DFT results

Crystal, Space group, System, Method, Result, experiment
iron diindium tetrasulfide (FeIn2S4), I-4, -1.5% (110) biaxial strain, PBEsol+DMFT, calculated Eg 0.90 eV, "unstrained FeIn2S4 (alloy, Fd-3m): band gap = 1.45 eV (80 K, optical transmission)"
BaPbTi2O6, Amm2, +2.4% strain applied along the [010] axis, PET-OMAD-S (machine-learned potential), strain energy 4.202 meV atom⁻¹; axial stress under uniaxial loading (tensile positive) 4.271 GPa, -